DFT results

1. Ga6P2As3Sb in P-4m2: hybrid DFT (HSE06) mean atomic volume 23 Å³/atom
2. CoP in Pnma: rev-vdW-DF2 mean atomic volume 11 Å³/atom [experiment: volume 11.66 Å³/atom (diffraction)]
3. AuV in No. 129: DFT (PBEsol) mean atomic volume 15 Å³/atom
4. Ba2NF in No. 166, P = 6 GPa: DFT (r2SCAN) mean atomic volume 21 Å³/atom
5. Zn2TaSi in No. 123: PET-OMat-S (machine-learned potential) mean atomic volume 15 Å³/atom
6. AlGa3NAs3 in No. 6: SOGGA11 mean atomic volume 19 Å³/atom
7. Li3PS4 in P-43m: DFT (PBEsol) mean atomic volume 26 Å³/atom
8. Pt4CuIr in No. 97: DFT (PBEsol) mean atomic volume 15 Å³/atom